Calculated properties

We ran PBE0 on Na2Li2TaNb3O12 (space group R3) and found that its theoretical band gap is 5.44 eV.

When the (010) face of SnGe3Se2Te2 (space group #8) (6.2 Å thin film) is calculated with DFT-PBEsol, the theoretical band gap is 0.51 eV.

When the (001) face of α-lead(II) fluoride (7.6 Å thin film) is calculated with DFT-PBEsol, the theoretical band gap is 4.34 eV. In the lab, bulk PbF2 (cubic, Fm-3m) shows a band gap of 5.0 eV.

We ran DFT-PBE on the (110) face of zinc-blende SiGe (9.9-Å-thick slab passivated with hydrogen) and found that its theoretical band gap is 1.11 eV. In the lab, Si0.5Ge0.5 (alloy, amorphous) shows an optical gap of 1.45 eV (film, hydrogenated a-Si,Ge:H, about 50 at.% Ge, glow discharge, Tauc plot).

We ran SCAN on Sr2GaTaO6 (space group I4/m) and found that its theoretical band gap is 4.53 eV.

When Ba2Ag4HfZrO8 (space group #2) is calculated with HSE06@PBE, the theoretical band gap is 3.33 eV.

When the (110) face of NaCl-type rubidium bromide (12.4 Å thin film) is calculated with PBE0@PBE, the theoretical band gap is 5.58 eV. Measurements on bulk RbBr (Fm-3m) find an optical gap of 6.6 eV (lowest absorption peak).

We ran DFT-PBE on the (110) face of Na2HgO2 (space group #139) (9.8 Å thin film) and found that its theoretical band gap is 1.81 eV.

We ran PBE0 on InGaN2 (space group #166) and found that its theoretical band gap is 2.17 eV. As measured, In0.5Ga0.5N (alloy, wurtzite, P63mc) has a band gap of 1.75 eV (film, 295 K, optical absorption).

We ran PBE+D3(BJ) on Hf2Te3S3 (space group #6) and found that its theoretical band gap is 0.00 eV.

When a (11-20) surface slab of arsenic (As) (about 10 Å thick, with antimony in place of the outermost arsenic) is calculated with hybrid DFT (HSE06), the theoretical band gap is 0.23 eV.

We ran rev-vdW-DF2 on an atomically thin sheet of WSeTe (space group #186) (4 monolayers) and found that its theoretical band gap is 0.00 eV.

When a sheet of Ge2SSe (space group P21/m) (1 layer) is calculated with PBE0@PBE, the theoretical band gap is 2.42 eV. Experimentally, bulk Ge2SSe (alloy, Pnma) has a band gap of 1.38 eV (polarised absorption and photoreflectance).

When MoAu (space group #166) is calculated with r2SCAN+rVV10, the theoretical band gap is 0.00 eV.

We ran PW91 on Fe5CoRhPd3 (space group P4mm) and found that its theoretical band gap is 0.00 eV.

When the (10-10) face of Cd2SSe (space group #186) (11.0 Å thin film) is calculated with DFT-PBEsol, the theoretical band gap is 0.87 eV.